With DFT-PBEsol, we obtain for Zr2GeSiO8 (I-4) a low-frequency dielectric constant of 17.1.
Calculations on BaPbHf2O6 (Pmm2) (+2.4% uniaxial strain along [001]) with DFT-PBEsol yield a low-frequency dielectric constant of 60.8.
Calculations on Mg6WTeO12 (R-3) with DFT-PBEsol yield a low-frequency dielectric constant of 15.0.
With PBE+D3(BJ), we obtain for SeS2 (C2) (-2% biaxial strain in the (010) plane) a low-frequency dielectric constant of 9.9.
Calculations on wurtzite magnesium telluride (+3% biaxial strain in the (10-10) plane) with DFT-PBEsol yield a low-frequency dielectric constant of 8.2. Experiment gives unstrained MgTe (β, wurtzite, P63mc) a static permittivity of 6.1.
With DFT-PBEsol, we obtain for yttrium fluoride (YF3) (P-3m1) (at 12 GPa) a low-frequency dielectric constant of 9.2. In the lab, YF3 (Pnma) at ambient pressure shows a static permittivity of 9.723 (along b, 295 K, polarized infrared reflectance).
With DFT-PBEsol, we obtain for NaLi2F3 (Immm) (at 4.5 GPa) a low-frequency dielectric constant of 32.8.
Calculations on MgZnO2 (Pmc21) (+3% uniaxial strain along [100], other dimensions held) with DFT-PBEsol yield a low-frequency dielectric constant of 8.1.
Calculations on ScAl3O6 (P-3m1) with DFT-PBE yield a low-frequency dielectric constant of 15.3.
With DFT-PBEsol, we obtain for HfSnO4 (Cmmm) (+3% biaxial strain in the (001) plane) a low-frequency dielectric constant of 18.7.
Calculations on BaSrFeH6 (F-43m) with DFT-PBEsol (remark: doubtful) yield a low-frequency dielectric constant of 11.8.
Calculations on CuAu-ordered Ga0.5Al0.5N (+3% uniaxial strain along [001], other dimensions held) with DFT-PBE yield a low-frequency dielectric constant of 10.1.
With PBEsol+D3(BJ)-ATM, we obtain for ordered Ge0.5Si0.5C (P-6m2) a low-frequency dielectric constant of 21.1.
With DFT-PBEsol, we obtain for MgInAlO4 (R3m) a low-frequency dielectric constant of 8.9.
With DFT-PBEsol, we obtain for MgCd2ZnS4 (P3m1) (-2.4% uniaxial strain along [11-20]) a low-frequency dielectric constant of 8.7.
Calculations on antifluorite sodium oxide with DFT-PBEsol yield a low-frequency dielectric constant of 7.3. Experimentally, it has a static permittivity of 15 (at 450 MHz).
Calculations on SnSiO4 (I-4) (on the lattice of GeSiO4) with DFT-PBEsol yield a low-frequency dielectric constant of 5.6.
With DFT-PBE, we obtain for α-PbO2-type magnesium hydride a low-frequency dielectric constant of 11.0.
With DFT-PBE, we obtain for Li2Pb2Mg2O5 (P-3m1) (remark: doubtful) a low-frequency dielectric constant of 69.6.
With DFT-PBEsol, we obtain for zinc selenide (ZnSe) (+2% biaxial strain in the (001) plane) (remark: doubtful) a low-frequency dielectric constant of 10.6. Measurements on unstrained ZnSe (F-43m) find a static permittivity of 9.2 (300 K).
With DFT-PBE, we obtain for ordered CsCl0.5Br0.5 (P4/mmm) a low-frequency dielectric constant of 10.2.
With DFT-PBE, we obtain for Hf3ZrO8 (P-43m) a low-frequency dielectric constant of 37.8.
With DFT-PBEsol, we obtain for beta-silicon nitride (P63/m) a low-frequency dielectric constant of 8.2. Measurements on it find a static permittivity of 7.9 (β, ceramic, 298 K).
Calculations on HfZrO4 (Cmmm) with DFT-PBE yield a low-frequency dielectric constant of 33.9. When Hf0.5Zr0.5O2 (alloy, Pca21) is measured, the static permittivity is 36 (10 nm film, 1 kHz, zero bias, oxygen-rich (10 s ozone dose), ferroelectric, small-signal capacitance).
Calculations on ordered AlP0.5As0.5 (P-4m2) with DFT-PBEsol yield a low-frequency dielectric constant of 11.0.
Calculations on Janus SnSSe with PBE+D3(BJ) (remark: doubtful) yield a low-frequency dielectric constant of 18.3.
With DFT (LDA), we obtain for HfSiO4 (I-4m2) (-1.5% biaxial strain in the (001) plane) a low-frequency dielectric constant of 10.9. In experiments on unstrained HfSiO4 (amorphous), the static permittivity is 11.
With DFT-PBE, we obtain for In2YAlN4 (P3m1) (remark: doubtful) a low-frequency dielectric constant of 13.7.
With DFT-PBE, we obtain for zinc telluride (ZnTe) (+2% biaxial strain in the (111) plane, other dimensions held) (remark: doubtful) a low-frequency dielectric constant of 13.0. Experimentally, unstrained ZnTe (F-43m) has a static permittivity of 9.86 (298 K).
Calculations on hafnium oxide (HfO2) (P42/nmc) (-1% biaxial strain in the (001) plane) with DFT-PBEsol (remark: doubtful) yield a low-frequency dielectric constant of 45.1. When unstrained HfO2 (phase not stated) is measured, the static permittivity is 25 (bulk value).
Calculations on sulvanite-type Cu3TaS4 (P-43m) with DFT-PBE yield a low-frequency dielectric constant of 6.2.
Calculations on 2H-tungsten diselenide (P63/mmc) (+0.5% biaxial strain in the (0001) plane) with PBE+D3(BJ) yield a low-frequency dielectric constant of 13.3. As measured, unstrained WSe2 (P63/mmc) has a static permittivity of 9 (along c).